| Compound | Space group | Case | Method | Remark | Result | expt. |
|---|---|---|---|---|---|---|
| HgZnSSe | R3m | - | DFT-PBE | - | Voigt–Reuss–Hill shear modulus 19.19 GPa; E_VRH 51.21 GPa; elastic constant C11 75.98 GPa; elastic constant C12 34.53 GPa; elastic constant C13 36.35 GPa; elastic constant C33 101.6 GPa | - |
| beta-Li3Sb | - | under uniaxial strain of +0.8% in the [110] direction | DFT-PBE | - | calculated band gap 0.67 eV | unstrained Li3Sb (β, Fm-3m): band gap 1.25 eV |
| TiTa3Al2C2 | P3m1 | lattice parameters set to TiW3Al2C2 values | DFT-PBEsol | - | D(E) averaged from about 0.2 eV below to about 0.2 eV above EF 0.309 states/eV per atom | - |
| Al3P2Sb | I-4m2 | ε_biax = +0.8% in the (001) plane | PET-OMat-S+D3(BJ) (machine-learned potential) | - | direction-averaged lattice contribution to the thermal conductivity at 300 K 25.09 W/(m·K); lattice thermal conductivity perpendicular to the c axis at 300 K 30.13 W/(m·K); κL,c(300 K) 15.01 W/(m·K); directionally averaged lattice thermal conductivity at 300 K without isotope scattering 25.36 W/(m·K) | - |
| NaN3 | R-3m | started as R3m | WC | - | formation energy per atom -0.13 eV/atom | formation enthalpy 21.7 kJ/mol, or 0.0562 eV/atom (298.15 K) |
| ZrTi2HfN4 | P4mm | lattice parameters set to ZrTi2NbN4 values | DFT-PBEsol | - | phonon-limited in-plane resistivity ρab at 300 K 20.03 μΩ cm; ρc (phonon-limited, 300 K) 21.25 μΩ cm; EPC constant λ 0.894; electronic mean free path ℓ at 300 K 3.831 nm | - |
| WAs2 | C2/m | lattice parameters set to NbAs2 values | DFT (LDA) | - | D(E) averaged from about 0.2 eV below to about 0.2 eV above EF 0.434 states/eV per atom | - |
| Ti2NbC2N | I4mm | - | DFT-r2SCAN | - | frequency of the lowest Γ-point optical mode (negative values denote imaginary frequencies) 208.7 cm^-1 | - |
| CaCN2 | R-3m | under 8 GPa | HSE06@PBE | - | calculated minimum direct energy gap 5.627 eV | - |
| hexagonal Na3P | - | ε_biax = +2% in the (0001) plane | GW (G0W0 from PBE) | - | calculated band gap 0.92 eV | - |
| AuAg2Sn | P3m1 | - | SevenNet-0 (machine-learned potential) | - | formation energy per atom 0.04 eV/atom | - |
| Heusler HfCu2Al | Fm-3m | - | DFT-PBEsol | - | B0 147 GPa | - |
| Al2AsSb | P-4m2 | at 4 GPa | DFT-r2SCAN | - | V/N 24.6 Å3/atom | - |
| c-BN | - | - | DFT-PBE | - | hole effective mass (harmonic mean over directions) 0.522 m₀ | - |
| MgZn2Se3 | I-4m2 | - | PET-OMAD-S (machine-learned potential) | without LO-TO splitting | highest phonon wavenumber at q = 0 (without LO–TO splitting) 315 cm^-1 | - |
| CuS | P6_3/mmc | - | DFT-PBEsol | without LO-TO splitting | highest phonon wavenumber at q = 0 (without LO–TO splitting) 274 cm^-1 | CuS (hexagonal covellite, P63/mmc): highest zone-centre phonon 474.6 cm⁻¹ (powder, nanostructure, Raman spectroscopy) |